DFT results

A two-dimensional (2D) nanosheet of HfZrSn₂Te₈ (isotropic in-plane strain of +1.5%) was studied in DFT-PBEsol, where its density of states within about 0.2 eV of the Fermi level equals 0.370 states/eV per atom, its energy relative to the unstrained cell equals 3.412 meV/atom and its mean in-plane stress, positive in tension equals 0.830 N/m.
orthorhombic ordered Sn₀.₅Ge₀.₅O₂ [Pmn2₁, #31] was studied in DFT-PBEsol, where its calculated smallest direct gap equals 0.624 eV.
trigonal MoNbSeTe₃ [P3m1, #156] (cell parameters taken from MoVSeTe₃) was studied in DFT (r2SCAN), where its density of states within about 0.2 eV of the Fermi level equals 0.606 states/eV per atom.
Within SevenNet-l3i5 (machine-learned potential), orthorhombic ordered CuCl₀.₅I₀.₅ [Pmc2₁, #26] is found to have a volume of 24 Å³/atom.
Within DFT-PBE, tetragonal VMoS₅ [I4mm, #107] is found to have a lattice constant a of 6.244 Å, a lattice constant c of 10.95 Å, a density of 2.390 g/cm³ and a mean distance to the nearest neighbour of 2.215 Å.
Within PET-OMat-S (machine-learned potential), NiV2S4 [C2/m] (+2.25% shear strain between [100] and [010]) is found to have an energy relative to the unstrained cell of 0.960 meV/atom and a shear stress of 0.914 GPa.
Within rSCAN, rhombohedral ordered InP₀.₅Sb₀.₅ [R3m, #160] (at 8 GPa) is found to have a calculated band gap of 0.0 eV.
tetragonal WS₃ (tungsten trisulphide) [P4/ncc, #130] was studied in PBE0, where its calculated band gap equals 2.1 eV.
Within DFT (r2SCAN), orthorhombic ordered Sc₀.₇₅Al₀.₂₅N [Pmmm, #47] ((100) plane strained biaxially by +1.5%, remaining dimensions unchanged) (remark: doubtful: two programs disagree under PBEsol) is found to have a lowest optical phonon at the zone centre (negative if imaginary) of -158.6 cm⁻¹.
Within DFT-PBEsol, monoclinic ordered Zn₀.₇₅Hg₀.₂₅Se [Pm, #6] is found to have a mean distance from the Zn site to its 4 nearest neighbours of 2.453 Å.
γ-TaNO (uniaxial strain ∥ [010]: -1%) was studied in DFT-PBEsol, where its lattice constant a equals 13.12 Å, its lattice constant b equals 3.827 Å, its lattice constant c equals 6.711 Å, its density equals 8.731 g/cm³, its mean distance to the nearest neighbour equals 1.944 Å and its shortest distance from Ta to its first shell of neighbours equals 1.910 Å. As measured, TaNO (C2/m) has a = 12.931, b = 3.874, c = 6.698 Å (powder X-ray diffraction, on the paper's own axes).
hexagonal CsHgBr₃ [P6₃mc, #186] was studied in hybrid DFT (HSE06), where its calculated band gap equals 2.6 eV. Experiment gives CsHgBr3 (trigonal noncentrosymmetric, P32) a band gap of 3.0 eV (powder, UV-vis diffuse reflectance).
rhombohedral LiYS₂ [R3̄m, #166] was studied in DFT-PBEsol, where its volume equals 20 Å³/atom.
Within DFT-PBEsol, orthorhombic Co₃Ni₃Cu₂ [Pmm2, #25] (ε_biax = -1% in the (100) plane) is found to have a net moment of 0.8 μB/atom.
Within HSE06@PBE, trigonal ordered In₀.₅Ga₀.₅P [P3m1, #156] (uniaxial strain ∥ [11̄00]: -2%) is found to have a calculated smallest direct gap of 1.246 eV. When unstrained In0.5Ga0.5P (alloy, F-43m) is measured, the band gap is 1.9 eV (298 K, direct, random alloy (disordered Ga/In)).
monoclinic ordered Hf₀.₇₅Zr₀.₂₅Se₂ [C2/m, #12] (ε_biax = +1% in the (100) plane) was studied in PBE+D3(BJ) (remark: doubtful: the gap is so narrow that the bands may be inverted), where its mean electron mass equals 0.43 m_e.
Within DFT (r2SCAN), trigonal K₄SbTaO₆ [P3, #143] (uniaxial strain ∥ [0001]: -3%) is found to have an energy relative to the unstrained cell of 6.810 meV/atom and a uniaxial stress, positive in tension of -4.406 GPa.
Within DFT (LDA), wurtzite aluminium nitride [P6₃mc, #186] (ε_biax = -1.6% in the (0001) plane) is found to have a strain normal to the (0001) plane of 0.959 %.
tetragonal ordered Cs₀.₆K₀.₄Cl [P4/mmm, #123] was studied in PET-MAD-S 1.6 (machine-learned potential) (remark: without LO-TO splitting), where its top optical phonon equals 180 cm-1.
Within MACE-MPA-0 (machine-learned potential), tetragonal CrN (chromium mononitride) [I4/mmm, #139] (ε_biax = +1.2% in the (100) plane) is found to have an energy relative to the unstrained cell of 1.209 meV/atom and a mean in-plane stress, positive in tension of 1.854 GPa.
trigonal Zn₆S₅Se [P3m1, #156] was studied in PBE+D3(BJ), where its mean electron mass equals 0.15 m_e.
Within r2SCAN+D3(BJ), trigonal InGaAlAs₃ [P3m1, #156] is found to have an elastic constant C33 of 147.0 GPa, an elastic constant C44 of 34.83 GPa, a Poisson's ratio (Hill average) of 0.265, a Vickers hardness (empirical estimate) of 5.941 GPa, a longitudinal speed of sound in a polycrystal of 4.972 km/s and a transverse speed of sound in a polycrystal of 2.813 km/s.
Within PET-OMAD-S (machine-learned potential), Sn3S2Se [P-3m1] is found to have a volume of 24 Å³/atom.
cubic CsRbPtI₆ [F4̄3m, #216] (ε_biax = -1.6% in the (111) plane) was studied in AM05, where its calculated band gap equals 0.3 eV.
Within PBEsol+U, trigonal SrCeO₃ (strontium cerium oxide) [P3m1, #156] (ε_biax = -1% in the (0001) plane) (remark: doubtful) is found to have a mean electron mass of 6.86 m_e.
tetragonal Sr₂HfTiO₆ [P4/mmm, #123] (at 3 GPa) was studied in DFT-PBE, where its change in volume equals -1.740 %.
Within DFT-PBE, monoclinic PtNi₃Ge₄ [P2₁/m, #11] is found to have a mean distance from the Pt site to its 10 nearest neighbours of 2.681 Å.
Within DFT (r2SCAN), orthorhombic ordered GeS₀.₄Se₀.₆ [Immm, #71] is found to have a volume of 21 Å³/atom.
Within PET-OMAD-S+D3(BJ) (machine-learned potential), Cd2HgZnS4 [P3m1] (P3m1 order with 30% unlike pairs) is found to have a volume of 23 Å³/atom.
Within revPBE, HfZrRuN3 [P21/m] is found to have an energy of formation of -1.1 eV/atom.
Within DFT (LDA), monoclinic Ti₂RuCu [P2₁/m, #11] is found to have a density of states within about 0.2 eV of the Fermi level of 0.824 states/eV per atom.
alpha-mercuric sulfide (ε_biax = -0.75% in the (101̄0) plane) was studied in PBEsol+D3(BJ), where its volume equals 20 Å³/atom. As measured, unstrained HgS (P3221) has a volume of 23.55 Å³/atom (diffraction).